Mo2S3Se in P2/m | PET-MAD-S 1.6+D3(BJ) (machine-learned potential) | total energy with respect to the Pmm2-ordered phase -0.331 meV/atom
rhombohedral Cd1 K4 P2 in R-3m, uniaxial [0001] strain of +2% | LDA (remark: without LO-TO splitting) | maximum zone-center phonon frequency (no LO-TO splitting) 345 cm^-1; vs experiment: unstrained Cd1 K4 P2 (R-3m): highest zone-centre phonon = 355 cm⁻¹ (powder, far-infrared absorption)
beta-Si₃N₄ | RPBE+D3 | calculated lowest direct bandgap 4.530 eV; vs experiment: Si3N4 (Fd-3m): band gap = 5.05 eV
hexagonal Cd1 O3 Zn2 in P6₃mc, uniaxial ε_[0001] = +2.4%, ε⊥ = 0 | PBEsol | average nearest-neighbor distance ⟨dNN⟩ 2.008 Å | shortest bond length from Zn to its first coordination sphere 1.956 Å | largest Zn–ligand distance in the first coordination shell 2.020 Å
monoclinic ordered InP₀.₅As₀.₅ in Pm, (001)-plane biaxial strain: -0.5% | PBEsol | largest In–ligand distance in the first coordination shell 2.634 Å | strain perpendicular to the (001) plane 0.293 %
trigonal C1 N3 Ti1 W3 in P3m1 | PBE | enthalpy of formation -0.39 eV atom⁻¹
trigonal Ag1 La1 O1 Te1 in P3m1 | PBE (remark: without LO-TO splitting) | maximum zone-center phonon frequency (no LO-TO splitting) 316 cm^-1
wurtzite GaN in P63mc | Stillinger-Weber (force field) | bulk elastic modulus 206 GPa; vs experiment: bulk modulus = 194 GPa (hexagonal, Voigt average of measured single-crystal stiffnesses)
GeSi3O8 in P3, +1% biaxial strain in the (10-10) plane | rigid-ion Morse (force field) | cell volume per atom 17.9 Å³ per atom
rhombohedral Sb, (0001)-plane biaxial strain: +2.4% | PBEsol | lattice parameter along the a axis 4.428 Å | lattice parameter c 10.77 Å | mass per unit volume 6.636 g/cm³ | average nearest-neighbor distance ⟨dNN⟩ 2.962 Å | shortest bond length from Sb to its first coordination sphere 2.962 Å | largest Sb–ligand distance in the first coordination shell 3.304 Å; vs experiment: unstrained Sb (rhombohedral, R-3m): a = 4.307, c = 11.273 Å (hexagonal axes); unstrained Sb (trigonal, R-3m): density = 6.62 g/cm³ (293 K)
2H-CuGaO₂, +3% (0001) biaxial strain, out-of-plane dimension fixed | PET-OMAD-S+D3(BJ) (machine-learned potential) | total energy per atom referenced to zero strain 18.81 meV/atom | average in-plane stress (tensile positive) 8.773 GPa
rhombohedral C7 Si6 Ti1 in R3m | GFN1-xTB (tight binding) | harmonic mean of the directional hole effective masses 1.271 m_e
Fe2P-type Mn₂P, in the unit cell of Ru₂P | PBE | DOS near EF (about ±0.2 eV) 0.829 states/eV per atom | spin polarization near the Fermi level -44.82 % | largest local spin magnetic moment μ_spin 2.963 μ_B; vs experiment: unstrained Mn2P (hexagonal, P-62m): ordered moment = 0.02 μB (for Mn, 4.2 K, Mn I site)
cubic WO₃, (001)-plane biaxial strain: -1% | PBEsol | cell volume per atom 13.5 Å³ per atom; vs experiment: unstrained WO3 (P21/c): volume = 13.22 Å³/atom (diffraction)
trigonal Hg2 Se2 Sn1 Te1 in P3m1, under 1.5 GPa | PBE | lattice parameter along the a axis 4.206 Å | lattice parameter c 10.22 Å | mass per unit volume 8.540 g/cm³ | average nearest-neighbor distance ⟨dNN⟩ 2.928 Å | ⟨d⟩ from the Hg site to its 6 NNs 2.957 Å
MgGeN2 in R3m, +0.8% biaxial strain in the (0001) plane | PBEsol (remark: without LO-TO splitting) | maximum zone-center phonon frequency (no LO-TO splitting) 812 cm^-1
La2MnVO6 in P4/mmm | rSCAN (remark: doubtful: it includes the strain energy of another functional's geometry) | enthalpy of formation -3.14 eV atom⁻¹
InAuO in Cmme | MACE-MPA-0 (machine-learned potential) | cell volume per atom 21.6 Å³ per atom
FeCr2S4 in Fd-3m, +1.2% uniaxial strain along [110] | PBEsol | total magnetic moment per atom 0.29 Bohr magnetons per atom; vs experiment: unstrained FeCr2S4 (spinel, Fd-3m): saturation moment per atom = 0.214 μB
trigonal As1 In3 P2 in P3m1 | WC | calculated lowest direct bandgap 0.231 eV
KH2PO3Te in Cm | PBEsol | Voigt–Reuss–Hill shear modulus 13.37 GPa | aggregate Young's modulus Y (VRH) 32.69 GPa | ν (Hill average) 0.223 | isotropic aggregate VP 3.443 km/s | aggregate shear-wave velocity VS 2.056 km/s
rhombohedral N5 Sc4 Y1 in R-3m | PBE (remark: doubtful: it includes the strain energy of another functional's geometry) | enthalpy of formation -1.91 eV atom⁻¹
RuCoTiSi6 in Imm2 | SevenNet-l3i5 (machine-learned potential) | cell volume per atom 14.6 Å³ per atom
α-FeSi₂, uniaxial [100] strain of +0.75% | PBEsol | DOS near EF (about ±0.2 eV) 0.387 states/eV per atom | average band velocity magnitude at EF 2.291 10⁵ m/s